DFT results

r2SCAN run on TiTa₂Mo₄ in No. 12 finished: crystallographic density Dx = 11.49 g/cm^3, mean nearest-neighbour distance = 2.732 angstrom, lattice parameter a = 10.14 angstrom, length of lattice vector b = 3.187 angstrom, lattice parameter c = 7.151 angstrom, β (conventional cell) = 97.05 deg
PBEsol run on ordered Cs₁.₅Li₀.₅PdH₂ in No. 38 finished: crystallographic density Dx = 4.480 g/cm^3, mean nearest-neighbour distance = 2.165 angstrom, lattice parameter a = 5.771 angstrom, length of lattice vector b = 5.744 angstrom, lattice parameter c = 13.92 angstrom, average nearest-neighbor distance at the 5-coordinate Li site = 2.988 angstrom
r2SCAN run on L12 PdCu3 in Pm-3m, -1% uniaxial strain along [001] finished: crystallographic density Dx = 9.938 g/cm^3, mean nearest-neighbour distance = 2.593 angstrom, shortest Pd–neighbor distance in the first coordination shell = 2.593 angstrom, distance from Pd to its farthest first-shell neighbor = 2.611 angstrom, strain averaged over the two transverse directions = 0.421 %
r2SCAN run on BiZnSbO in No. 129 finished: crystallographic density Dx = 8.348 g/cm^3, mean nearest-neighbour distance = 2.541 angstrom, lattice parameter a = 4.083 angstrom, lattice parameter c = 9.833 angstrom, average nearest-neighbor distance at the 4-coordinate Bi site = 2.368 angstrom
r2SCAN run on ordered ScCo₂Sn₀.₅Ge₀.₅ in No. 129 finished: crystallographic density Dx = 7.755 g/cm^3, mean nearest-neighbour distance = 2.593 angstrom, lattice parameter a = 4.278 angstrom, lattice parameter c = 12.09 angstrom, average nearest-neighbor distance at the 12-coordinate Co site = 2.742 angstrom
PBEsol run on AuHg₄ in No. 139 finished: crystallographic density Dx = 15.59 g/cm^3, mean nearest-neighbour distance = 3.019 angstrom, lattice parameter a = 3.102 angstrom, lattice parameter c = 22.12 angstrom, average nearest-neighbor distance at the 12-coordinate Hg site = 3.139 angstrom
r2SCAN run on B2 LuZn, -1.6% biaxial strain in the (001) plane finished: crystallographic density Dx = 9.747 g/cm^3, mean nearest-neighbour distance = 2.986 angstrom, shortest Zn–neighbor distance in the first coordination shell = 2.986 angstrom, distance from Zn to its farthest first-shell neighbor = 2.986 angstrom, strain perpendicular to the (001) plane = 1.496 %
r2SCAN run on Rb₂CdSiTe₄ in No. 121 finished: crystallographic density Dx = 4.739 g/cm^3, mean nearest-neighbour distance = 2.865 angstrom, lattice parameter a = 8.884 angstrom, lattice parameter c = 7.296 angstrom, average nearest-neighbor distance at the 4-coordinate Si site = 2.550 angstrom
PBEsol run on Mn₅Fe₂Co₃ in No. 123 finished: crystallographic density Dx = 8.570 g/cm^3, mean nearest-neighbour distance = 2.414 angstrom, lattice parameter a = 2.792 angstrom, lattice parameter c = 13.99 angstrom, average nearest-neighbor distance at the 14-coordinate Co site = 2.586 angstrom
r2SCAN run on Y₆FeO₁₂ in No. 148 finished: crystallographic density Dx = 5.213 g/cm^3, mean nearest-neighbour distance = 2.080 angstrom, lattice parameter a = 9.647 angstrom, lattice parameter c = 9.264 angstrom, average nearest-neighbor distance at the 6-coordinate Fe site = 1.901 angstrom
r2SCAN run on CrV2NbN4 in I-4m2 finished: crystallographic density Dx = 6.560 g/cm^3, mean nearest-neighbour distance = 2.075 angstrom, lattice parameter a = 4.272 angstrom, lattice parameter c = 8.399 angstrom, average nearest-neighbor distance at the 6-coordinate V site = 2.118 angstrom
HSE06 run on BeTiIrGa in No. 216 finished: crystallographic density Dx = 10.01 g/cm^3, mean nearest-neighbour distance = 2.580 angstrom, lattice parameter a = 5.959 angstrom, average nearest-neighbor distance at the 8-coordinate Be site = 2.580 angstrom
r2SCAN run on TiCo₄Ni in No. 216 (remark: doubtful) finished: crystallographic density Dx = 8.030 g/cm^3, mean nearest-neighbour distance = 2.453 angstrom, lattice parameter a = 6.567 angstrom, average nearest-neighbor distance at the 16-coordinate Ni site = 2.752 angstrom
r2SCAN run on AgCuTeO₄ in No. 82 finished: crystallographic density Dx = 5.735 g/cm^3, mean nearest-neighbour distance = 1.968 angstrom, lattice parameter a = 5.945 angstrom
PBEsol run on chromium monocarbide in No. 225, -2% biaxial strain in the (001) plane finished: crystallographic density Dx = 6.674 g/cm^3, mean nearest-neighbour distance = 1.976 angstrom, shortest C–neighbor distance in the first coordination shell = 1.976 angstrom, distance from C to its farthest first-shell neighbor = 2.039 angstrom, strain perpendicular to the (001) plane = 1.143 %
r2SCAN run on ordered Ba₀.₅Ca₀.₅Cu₂O₃ in No. 25 finished: crystallographic density Dx = 5.351 g/cm^3, mean nearest-neighbour distance = 1.979 angstrom, lattice parameter a = 4.027 angstrom, length of lattice vector b = 10.77 angstrom, lattice parameter c = 3.775 angstrom, average nearest-neighbor distance at the 8-coordinate Ba site = 2.766 angstrom
PBEsol run on Sr2PdLiAs2 in Pmma finished: crystallographic density Dx = 5.259 g/cm^3, mean nearest-neighbour distance = 2.746 angstrom, lattice parameter a = 8.587 angstrom, length of lattice vector b = 4.280 angstrom, lattice parameter c = 7.534 angstrom
r2SCAN run on WNb in No. 35 finished: crystallographic density Dx = 13.67 g/cm^3, mean nearest-neighbour distance = 2.769 angstrom, lattice parameter a = 3.220 angstrom, length of lattice vector b = 4.554 angstrom, lattice parameter c = 18.34 angstrom, average nearest-neighbor distance at the 8-coordinate Nb site = 2.808 angstrom
r2SCAN+rVV10 run on VSnS₃Se in No. 6 finished: crystallographic density Dx = 4.415 g/cm^3, mean nearest-neighbour distance = 2.441 angstrom, lattice parameter a = 5.847 angstrom, length of lattice vector b = 3.512 angstrom, lattice parameter c = 6.315 angstrom, β (conventional cell) = 90.57 deg
PBEsol run on La2InGaC2O2 in P3m1 finished: crystallographic density Dx = 6.607 g/cm^3, mean nearest-neighbour distance = 2.179 angstrom, lattice parameter a = 3.736 angstrom, lattice parameter c = 10.78 angstrom, average nearest-neighbor distance at the 6-coordinate La site = 2.542 angstrom
PBEsol run on KNi₂Se₂ in No. 139 finished: crystallographic density Dx = 5.441 g/cm^3, mean nearest-neighbour distance = 2.539 angstrom, lattice parameter a = 3.872 angstrom, lattice parameter c = 12.80 angstrom, average nearest-neighbor distance at the 4-coordinate Se site = 2.344 angstrom; vs measured: a = 3.91, c = 13.414 Å (tetragonal ThCr2Si2-type, powder, diffraction)
r2SCAN run on Mg₅ZnSe₃Te₃ in No. 156 finished: crystallographic density Dx = 3.845 g/cm^3, mean nearest-neighbour distance = 2.600 angstrom, lattice parameter a = 4.348 angstrom, lattice parameter c = 21.28 angstrom, average nearest-neighbor distance at the 4-coordinate Mg site = 2.674 angstrom
r2SCAN run on Pt₇Ge in No. 225, -1% uniaxial strain along [110] finished: crystallographic density Dx = 19.55 g/cm^3, mean nearest-neighbour distance = 2.759 angstrom, shortest Ge–neighbor distance in the first coordination shell = 2.759 angstrom, distance from Ge to its farthest first-shell neighbor = 2.799 angstrom, strain averaged over the two transverse directions = 0.407 %
r2SCAN run on Sn2CdHgSe4 in P2/m finished: crystallographic density Dx = 7.013 g/cm^3, mean nearest-neighbour distance = 2.910 angstrom, lattice parameter a = 7.057 angstrom, length of lattice vector b = 4.095 angstrom, lattice parameter c = 7.098 angstrom, β (conventional cell) = 90.18 deg
r2SCAN run on Pt₃Pd₄Ge₄ in No. 156 finished: crystallographic density Dx = 11.80 g/cm^3, mean nearest-neighbour distance = 2.480 angstrom, lattice parameter a = 4.002 angstrom, lattice parameter c = 13.21 angstrom, Pd-site bond distance averaged over the first neighbor shell = 2.849 angstrom
PBEsol run on Au3NbS3Se in R3m finished: crystallographic density Dx = 7.040 g/cm^3, mean nearest-neighbour distance = 2.412 angstrom, average nearest-neighbor distance at the 4-coordinate Au site = 2.499 angstrom
r2SCAN run on La₃Li₂Sn₂ in No. 71 finished: crystallographic density Dx = 5.334 g/cm^3, mean nearest-neighbour distance = 2.929 angstrom, lattice parameter a = 4.642 angstrom, length of lattice vector b = 4.746 angstrom, lattice parameter c = 18.88 angstrom, average nearest-neighbor distance at the 3-coordinate Li site = 2.677 angstrom
r2SCAN run on Hg4SiGe3 in R3m finished: crystallographic density Dx = 8.236 g/cm^3, mean nearest-neighbour distance = 2.528 angstrom, lattice parameter a = 3.892 angstrom, lattice parameter c = 48.34 angstrom, average nearest-neighbor distance at the 4-coordinate Hg site = 2.811 angstrom
r2SCAN run on CaNi₂Sb₂ in No. 129 finished: crystallographic density Dx = 6.748 g/cm^3, mean nearest-neighbour distance = 2.673 angstrom, lattice parameter a = 4.417 angstrom, lattice parameter c = 10.12 angstrom, minimum nearest-neighbour distance for Ni = 2.498 angstrom
HSE06+D3 run on chlorosilane in No. 36 finished: crystallographic density Dx = 1.305 g/cm^3, mean nearest-neighbour distance = 1.594 angstrom, lattice parameter a = 7.151 angstrom, length of lattice vector b = 5.620 angstrom, lattice parameter c = 8.431 angstrom, average nearest-neighbor distance at the 3-coordinate Si site = 1.474 angstrom
rev-vdW-DF2 run on copper(II) oxide in No. 64 finished: crystallographic density Dx = 6.430 g/cm^3, mean nearest-neighbour distance = 1.980 angstrom, lattice parameter a = 3.920 angstrom, length of lattice vector b = 5.296 angstrom, lattice parameter c = 7.916 angstrom, average nearest-neighbor distance at the 4-coordinate Cu site = 1.985 angstrom; vs measured: CuO (tenorite, C2/c): density = 6.4 g/cm³
HSE06 run on pyrite-type SiN₂, -1.2% biaxial strain in the (001) plane finished: crystallographic density Dx = 4.403 g/cm^3, mean nearest-neighbour distance = 1.586 angstrom, shortest N–neighbor distance in the first coordination shell = 1.448 angstrom, distance from N to its farthest first-shell neighbor = 1.448 angstrom, strain perpendicular to the (001) plane = 0.443 %